Computed values

When BiScO3 (C2) is measured, the volume is 13.73 Å³/atom (diffraction). Within CHGNet 0.3.0 (machine-learned potential), BiScO3 in P4mm is found to have a volume of 14.9 Å³ per atom.